Calculated properties

Task: estimate the LDA result for SnSi3 (P3m1).
Answer: formation enthalpy 0.13 eV atom⁻¹

Task: estimate the LDA result for AgRu3 (Pm-3m) (remark: doubtful).
Answer: formation enthalpy 0.64 eV atom⁻¹

Q: What does SevenNet-0 (machine-learned potential) give for CuPbAl2S5 (P3m1) (remark: doubtful: it includes the strain energy of another functional's geometry)?
A: The formation enthalpy is -0.61 eV atom⁻¹.

Task: estimate the MACE-MPA-0 (machine-learned potential) result for YLuAsBi (R3m).
Answer: formation enthalpy -1.15 eV atom⁻¹

Task: estimate the MACE-MPA-0+D3(BJ) (machine-learned potential) result for Mg3ZnO4 (P3m1).
Answer: formation enthalpy -2.52 eV atom⁻¹

Q: What does PBE give for Sr3HfSn2S9 (Cmmm, #65) (remark: doubtful: it includes the strain energy of another functional's geometry)?
A: The formation enthalpy is -1.06 eV atom⁻¹.

Task: estimate the PET-OMAD-S (machine-learned potential) result for PbZn2 (P6_3/mmc, #194).
Answer: formation enthalpy 0.09 eV atom⁻¹

Task: estimate the PBE result for WTiGe2Si2 (P4mm, #99) (remark: doubtful: it includes the strain energy of another functional's geometry).
Answer: formation enthalpy -0.19 eV atom⁻¹

Task: estimate the r2SCAN+D3(BJ) result for Ga5P2As3 (Cm, #8) (remark: doubtful: it includes the strain energy of another functional's geometry).
Answer: formation enthalpy -0.47 eV atom⁻¹

Task: estimate the SevenNet-0 (machine-learned potential) result for kesterite copper zinc tin sulfide.
Answer: formation enthalpy -0.47 eV atom⁻¹
In the lab, it shows a formation enthalpy of -468 kJ/mol (at 298 K, by reaction calorimetry from simple sulphides).

Task: estimate the PBEsol result for CoCu (P-3m1) (remark: doubtful: it includes the strain energy of another functional's geometry).
Answer: formation enthalpy 0.08 eV atom⁻¹

Q: What does LDA give for InGa2PAs2 (I-4m2, #119)?
A: The formation enthalpy is -0.29 eV atom⁻¹.

Task: estimate the r2SCAN result for B20 ruthenium monosilicide.
Answer: formation enthalpy -0.65 eV atom⁻¹
When RuSi (phase not stated) is measured, the formation enthalpy is -15.9 kcal/mol (298 K).

Task: estimate the PBE result for La8Rh3Co2C12 (C2/m, #12).
Answer: formation enthalpy -0.29 eV atom⁻¹

Q: What does PBEsol give for Mg2CdZn3O6 (Cm, #8)?
A: The formation enthalpy is -1.77 eV atom⁻¹.

Task: estimate the SCAN result for Na4ReN2S (P4/mmm) (remark: doubtful: it includes the strain energy of another functional's geometry).
Answer: formation enthalpy -0.50 eV atom⁻¹